Simulation summary

At the HSE06 level, GaInMgTe4 (I-4, #82) shows a theoretical Eg (direct) of 2.16 eV and a theoretical E_gap with SO coupling of 1.85 eV.

At the r²SCAN level, UNa3Te4 (P2/c, #13) shows a volumetric mass density of 5.24 g cm⁻³, an energy relative to competing phases of 22 meV per atom and a cohesive energy of 3.30 eV/atom.

According to r²SCAN, VMg2O4Cl (Pbcm, #57) has a net magnetic moment μ of 0.0 μB per atom.

According to r²SCAN, the Al2Cu2Te3Se(101) surface (C2, #5) has a non-dissociative CH4 adsorption energy with the r2SCAN functional of -0.07 eV.

According to r²SCAN, CdAg4Sm (F-43m, #216) has an elastic shear modulus of 35 GPa and a Young's modulus (Y) of 93 GPa.

According to HSE06, SrAuO2 (C2/m) has a theoretical E_gap of 2.9 eV.

According to r²SCAN+rVV10, the α-ZnK2Br4(010) surface has a surface energy per unit area of 0.2 J/m^2.

At the r²SCAN+U level, Hg15MgCu32O64 (I-4, #82) shows a volume per atom of 11 A^3/atom.

When KYGeS4 (P21) is measured, the band gap is 3.15 eV. According to HSE06, KYGeS4 (P21) has a theoretical Eg (direct) of 3.56 eV and a theoretical E_gap with SO coupling of 3.51 eV.

At the r²SCAN+rVV10 level, the Zn2NiSr3(001) surface (Pnma, #62) (without spin polarization) shows a vacuum work function of 2.6 eV.

At the HSE06+D3 level, NaCsTe (P4/nmm, #129) shows a formation energy per atom of -1.2 eV/atom.

According to HSEsol, Al8Mg16CuAg7Te32 (I-42m, #121) has a net magnetic moment μ of 0.0 μB per atom.